Calculated properties

- TaNb3S8 in Imm2, pressurized to 4.5 GPa: r2SCAN+D3(BJ) longest S bond length in the first coordination shell 2.469 Å, relative volume change -7.639 %
- PdTi in Pm-3m, pressurized to 16 GPa: DFT-HSE06 calculated band gap 0.0 eV
- ScAu4Sn in F-43m: DFT-PBEsol DOS within ~0.2 eV of E_F 0.501 states/eV per atom
- Mn3Pt7 in C2/m, uniaxial [010] strain of -3%, laterally clamped: DFT-PBEsol DOS within ~0.2 eV of E_F 0.863 states/eV per atom, spin polarization near E_F 39.23 %, maximum spin magnetic moment on a single atom 3.645 μ_B, strain energy E_s 13.92 meV atom⁻¹, σ (uniaxial, tension positive) -10.31 GPa
- Hf2SnSiO8 in Imm2: SevenNet-0+D3(BJ) (machine-learned potential) Voigt–Reuss–Hill shear modulus 91.29 GPa, VRH Young's modulus 239.5 GPa, Poisson's ratio from the Hill-averaged bulk and shear moduli 0.312, speed of sound (longitudinal, polycrystalline) 6.570 km/s, polycrystalline shear wave velocity 3.437 km/s, elastic Debye temperature θ_D 509.9 K
- Mg3HgN2O in P4/mmm: DFT-HSE06 second-order elastic constant C33 337.1 GPa, second-order elastic constant C44 43.84 GPa, Poisson's ratio from the Hill-averaged bulk and shear moduli 0.276, speed of sound (longitudinal, polycrystalline) 5.863 km/s, polycrystalline shear wave velocity 3.259 km/s, elastic Debye temperature θ_D 474.1 K
- Ga2B2As3Sb in P3m1: AM05 V/N 19 Å3/atom
- sulfur trioxide in P21/c, uniaxial [001] strain of +2%, laterally clamped: r2SCAN+D3(BJ) CBM effective mass 0.80 m0
- NaYbO2 in R-3m: MACE-MPA-0 (machine-learned potential) V/N 14 Å3/atom
- CuRhF6 in P-3: SevenNet-l3i5 (machine-learned potential) E_f -1.5 eV/atom
- In2NP in P3m1, P3m1 site ordering, fraction of unlike pairs = 50%: vdW-DF3-opt2 calculated band gap 0.0 eV
- Ga3Al3N4Sb2 in P3m1: MACE-MPA-0 (machine-learned potential) (remark: without LO-TO splitting) highest optical phonon frequency at Γ 664 cm⁻¹
- CoAgAl2 in Fm-3m: PET-OMat-S (machine-learned potential) bulk modulus K 129 GPa
- Ru5Au in P4/mmm: DFT-r2SCAN bulk modulus K 277 GPa
- C4H8N2O3 in P21: SCAN calculated minimum direct band gap 4.944 eV
- In2CaGe in Fm-3m: DFT-r2SCAN DOS within ~0.2 eV of E_F 0.329 states/eV per atom, mean Fermi velocity ⟨v_F⟩ 10.15 10⁵ m/s
- K2CdSiTe4 in Fmm2, +1.5% biaxial strain parallel to (010): DFT-r2SCAN (remark: doubtful) CBM effective mass 0.63 m0
- Mo3P2 in P4/mbm: DFT-PBEsol DOS within ~0.2 eV of E_F 0.787 states/eV per atom
- La6GaPb2 in Amm2: SevenNet-l3i5 (machine-learned potential) (remark: doubtful: it relaxed to a cell whose proportions differ from the given one's by over 8%) V/N 34 Å3/atom
- Al3CoNi in P3m1: PET-OMat-S (machine-learned potential) lowest optical phonon frequency at Γ (imaginary shown as negative) 197.6 cm⁻¹
- Nb6Fe7 in R-3m, at 4 GPa: DFT-r2SCAN net magnetization 0.9 μB/atom
- C16H48Ge4Tl2P2 in P-1: HSE06+D3 CBM effective mass 0.54 m0
- C6H8N3O5Re in P-1, at 4 GPa: r2SCAN+D3(BJ) V/N 9 Å3/atom; vs observed: C6H8N3O5Re (P-1) at ambient pressure: volume = 10.56 Å³/atom (292 K, diffraction)
- Ta2ZnBr6 in C2/m: r2SCAN+D3(BJ) D_calc 6.907 g cm⁻³, average nearest-neighbor distance 2.580 Å, lattice constant a 14.79 Å, length of lattice vector b 3.538 Å, lattice parameter c 8.914 Å, cell angle beta (conventional cell) 110.9 degrees